Computed values

r2SCAN predicts that K3NpO2F5 (I41/amd) (remark: has imaginary modes; without LO-TO splitting) has a top zone-centre optical mode of 872 1/cm.

r2SCAN+rVV10 predicts that BaGeP2 (I-42d) (remark: without LO-TO splitting) has a top zone-centre optical mode of 377 1/cm.

r2SCAN+rVV10 predicts that tetragonal AgGaSe2 (P-4m2) (remark: without LO-TO splitting) has a top zone-centre optical mode of 271 1/cm. As measured, AgGaSe2 (I-42d) has a highest zone-centre phonon of 254.8 cm⁻¹ (Raman scattering).

r2SCAN+rVV10 predicts that SrInAlS4 (Cmcm) (remark: without LO-TO splitting) has a top zone-centre optical mode of 463 1/cm.

r2SCAN gives Hg2Mo2O7 (P-1) (remark: without LO-TO splitting) a top zone-centre optical mode of 976 1/cm.

r2SCAN gives cubic Ac2Zr2O7 (Fd-3m) (remark: without LO-TO splitting) a top zone-centre optical mode of 709 1/cm.

r2SCAN gives monoclinic K3Na(SeO4)2 (C2/c) (remark: without LO-TO splitting) a top zone-centre optical mode of 952 1/cm.

r2SCAN+rVV10 gives Sb2Si3O9 (P63/m) (remark: without LO-TO splitting) a top zone-centre optical mode of 1085 1/cm.